{"formula": "NaLaSn2O6", "sg": "P4/mmm", "case": "at 12 GPa", "xc": "revPBE+U", "mean atomic volume [Å3/atom]": 12.9}
{"formula": "tetragonal lanthanum vanadate", "sg": "I41/amd", "case": "(100) plane strained biaxially by +3%", "xc": "LDA", "mean atomic volume [Å3/atom]": 15.3, "experimental value": "unstrained LaVO4 (P21/c): volume 13.91 Å³/atom (diffraction)"}
{"formula": "bismuth", "sg": "C2/m", "xc": "LDA", "remark": "doubtful: this method may have relaxed the cell to another structure than the given one", "mean atomic volume [Å3/atom]": 31.8, "experimental value": "Bi (R-3m): volume 34.99 Å³/atom (4 K, diffraction)"}
{"formula": "ScRuP", "sg": "P-62m", "case": "(0001) plane strained biaxially by +1%", "xc": "PET-OMAD-S (machine-learned potential)", "mean atomic volume [Å3/atom]": 14.7}
{"formula": "CdZnSSe", "sg": "P3m1", "case": "-0.75% biaxial strain in the (0001) plane", "xc": "Stillinger-Weber (force field)", "mean atomic volume [Å3/atom]": 23.4}
{"formula": "Hf2Si3C5", "sg": "R3m", "case": "(0001) plane strained biaxially by +1%", "xc": "PBE", "mean atomic volume [Å3/atom]": 12.9}
{"formula": "Ga2AlAs3", "sg": "Imm2", "xc": "PBE", "mean atomic volume [Å3/atom]": 23.7}
{"formula": "c-silicon", "xc": "WC", "mean atomic volume [Å3/atom]": 20.1, "experimental value": "volume 20.02 Å³/atom (300 K, diffraction)"}
{"formula": "GaAl2NP2", "sg": "Imm2", "xc": "PBE", "mean atomic volume [Å3/atom]": 17.2}
{"formula": "MoSeTe", "sg": "P-6m2", "xc": "LDA", "mean atomic volume [Å3/atom]": 21.6}
{"formula": "InPN2", "sg": "P3m1", "xc": "PBE", "mean atomic volume [Å3/atom]": 15.6}
{"formula": "ordered InP0.6As0.4", "sg": "Cm", "case": "uniaxial strain ε = -1.5% along [001]", "xc": "PBE", "mean atomic volume [Å3/atom]": 27.4}